DFT results

## S5 Se3 W4 (space group Cm)
PET-OMAD-S (machine-learned potential) results
remark: doubtful: it includes the strain energy of another functional's geometry
energy of formation: -0.8 eV/atom

## Sb2 Sn1 Te4, two-dimensional structure, +1.6% biaxial strain in its plane
r2SCAN results
ionization energy: 5.2 eV

## lead titanium sulfide PbTiS3 (space group Pm-3m), at 1.5 GPa
r2SCAN results
density of states within about 0.2 eV of the Fermi level: 0.213 states/eV per atom

## zirconium tungsten vanadium silicide ZrW2VSi4 (space group Pm)
SevenNet-l3i5 (machine-learned potential) results
lowest optical phonon at the zone centre (negative if imaginary): 83.43 cm⁻¹

## lanthanum bismuth iron oxide LaBi2FeO6 (space group R3), at 5 GPa
LAK results
remark: doubtful
mean electron mass: 4.13 m_e

## Ge1 Si7 (space group R3), -1.5% biaxial strain in the (0001) plane
PBEsol results
strain normal to the (0001) plane: 0.881 %

## cubic WO3, -0.5% biaxial strain in the (001) plane
r2SCAN results
remark: doubtful
mean electron mass: 0.26 m_e
measured: unstrained WO3 (P21/c): electron mass = 0.9 m_e (298 K, approximate value)

## Rb5AuSb2 (space group R-3m), on the lattice of K5AuSb2
HSE06@PBE results
calculated smallest direct gap: 1.852 eV

## barium indium oxide Ba2In2O5 (space group Pmm2)
HSE06@PBE results
calculated smallest direct gap: 2.942 eV
measured: Ba2In2O5 (Ima2): optical gap = 2.94 eV (at an unstated temperature, by diffuse reflectance spectroscopy, on a polycrystal)

## scandium indium aluminum oxide ScIn2AlO6 (space group R3)
SevenNet-l3i5 (machine-learned potential) results
elastic constant C44: 70.94 GPa
Poisson's ratio (Hill average): 0.315
longitudinal speed of sound in a polycrystal: 6.867 km/s
transverse speed of sound in a polycrystal: 3.572 km/s
elastic Debye temperature: 524.6 K

## SnGeSiN4 (space group P21/m), -3% biaxial strain in the (001) plane, other dimensions held
HSE06@PBE results
calculated smallest direct gap: 3.708 eV

## Ru3O (space group P-31c)
PET-OMAD-S (machine-learned potential) results
bulk modulus: 272 GPa

## platinum gallium antimonide Pt2GaSb (space group Pmn2_1)
SevenNet-0 (machine-learned potential) results
shear modulus (Hill average): 19.26 GPa
Young's modulus (Hill average): 54.94 GPa
Poisson's ratio (Hill average): 0.426
longitudinal speed of sound in a polycrystal: 3.379 km/s
transverse speed of sound in a polycrystal: 1.212 km/s
elastic Debye temperature: 155.2 K

## B2 AuCd (space group Pm-3m)
SCAN results
density of states within about 0.2 eV of the Fermi level: 0.239 states/eV per atom
mean Fermi velocity: 15.70 10⁵ m/s

## CuGaI4 (space group P2/m)
LDA results
calculated band gap: 0.0 eV

## hexagonal NiTe
SevenNet-l3i5 (machine-learned potential) results
volume: 18 Å³/atom
measured: volume = 18.15 Å³/atom (diffraction)

## Cu (space group Fm-3m)
PBE results
density of states within about 0.2 eV of the Fermi level: 0.305 states/eV per atom
mean Fermi velocity: 10.89 10⁵ m/s
shear modulus (Hill average): 50.28 GPa
Young's modulus (Hill average): 134.6 GPa
elastic constant C11: 173.3 GPa
elastic constant C12: 121.1 GPa
measured: shear modulus = 46 GPa (fcc), Young's modulus = 129.8 GPa (298 K, OFHC grade), C11 = 168 GPa (fcc, single crystal, 298 K), C12 = 121 GPa (single crystal, 300 K)

## tantalum niobium vanadium oxide TaNb2VO10 (space group Pm), +2% uniaxial strain along [010], other dimensions held
PBEsol results
hole mass (harmonic mean over directions): 2.546 m_e
energy relative to the unstrained cell: 4.627 meV/atom
uniaxial stress, positive in tension: 5.919 GPa

## B2NAs (space group P-6m2)
rev-vdW-DF2 results
lowest optical phonon at the zone centre (negative if imaginary): -274.4 cm⁻¹

## low quartz (SiO2)
r2SCAN results
remark: doubtful: it includes the strain energy of another functional's geometry
energy relative to the Cmce structure: -16.59 meV/atom

## Sr2PbSnO6 (space group C2/m)
GW (G0W0@PBE) results
calculated band gap: 1.5 eV

## Ge1 Si3 (space group P3m1)
Tersoff (force field) results
remark: without LO-TO splitting
top optical phonon: 518 cm-1
measured: Si0.75Ge0.25 (diamond-type random alloy, Fd-3m): highest zone-centre phonon = 502 cm⁻¹ (film, 300 K, Raman scattering)

## barium zirconium tin oxide Ba4Zr3SnO12 (space group P4/mmm), +2% biaxial strain in the (001) plane
r2SCAN results
lowest optical phonon at the zone centre (negative if imaginary): 55.96 cm⁻¹

## tungsten molybdenum oxide W2MoO9 (space group Cmmm), +0.8% biaxial strain in the (100) plane
PBE results
longest distance from W to its first shell of neighbours: 1.930 Å
strain normal to the (100) plane: -0.240 %